[DFT-PBEsol] AlGa2P3 (space group I-4m2, #119), (001) biaxial strain, ε∥ = +3%, ε⊥ = 0 (remark: without LO-TO splitting): ω_max(Γ) = 414 cm⁻¹
[DFT-r2SCAN] ScGaMgO4 (space group R3m, #160) (remark: doubtful: it includes the strain energy of another functional's geometry): E_f = -2.99 eV per atom
[DFT-PBEsol] LiNbO3 (space group R-3c, #167), pressure: 12 GPa: atomic volume = 9.9 Å³/atom [experimental value: LiNbO3 (R-3c) at ambient pressure: volume 10.29 Å³/atom (diffraction)]
[PET-MAD-S 1.6+D3(BJ) (machine-learned potential)] AgVO3 (space group Fd-3m): bulk modulus B = 153 GPa
[rev-vdW-DF2] ordered Hf0.5Zr0.25Ti0.25S0.5Se1.5 (space group Cm, #8), biaxially strained by +0.75% in the (100) plane: atomic volume = 23.7 Å³/atom
[RPBE] Ni4TiSiO8 (space group F-43m), on the lattice of Ni4TiGeO8: magnetic moment = 0.57 μB/atom
[DFT-PBE] Pb3BPO3 (space group P6_3/mmc, #194): atomic volume = 19.2 Å³/atom
[DFT-PBE] Mg3CdZn2O6 (space group P3m1, #156), biaxially strained by +2% in the (0001) plane: a-axis length = 3.410 Å, c lattice constant = 15.77 Å, calculated density = 4.309 g/cm³, mean nearest-neighbor separation = 2.017 Å, shortest center-to-vertex distance in the Cd coordination polyhedron = 2.166 Å, longest Cd bond length in the first coordination shell = 2.282 Å
[DFT-PBE] Ag5CuSn2 (space group Pm), +2% biaxial strain in the (001) plane: atomic volume = 18.9 Å³/atom
[DFT-r2SCAN] PbGe (space group F-43m, #216) (remark: without LO-TO splitting): ω_max(Γ) = 181 cm⁻¹
[rev-vdW-DF2] B2NAs (space group P-6m2, #187): E_f = 0.69 eV per atom
[PET-OMAD-S (machine-learned potential)] antifluorite K2O (space group Fm-3m, #225), +0.8% [111] uniaxial strain: elastic strain energy = 0.084 meV per atom, longitudinal stress in uniaxial tension (+) or compression (−) = 0.156 GPa
[MACE-MPA-0 (machine-learned potential)] HfRuMoN3 (space group I4mm, #107) (remark: doubtful: it relaxed to a cell whose proportions differ from the given one's by over 8%): E_f = -0.60 eV per atom
[LAK] Sn7Si (space group Cm) (remark: doubtful): near-Fermi-level density of states (DOS, window half-width ≈ 0.2 eV) = 0.025 states/eV per atom
[DFT-PBE] CuAu-I Al0.5Ga0.5As, biaxially strained by -3% in the (110) plane (remark: doubtful): total (electronic + ionic) dielectric constant = 13.6
[PET-OMat-S (machine-learned potential)] NbP (space group F-43m, #216): E_f = -0.07 eV per atom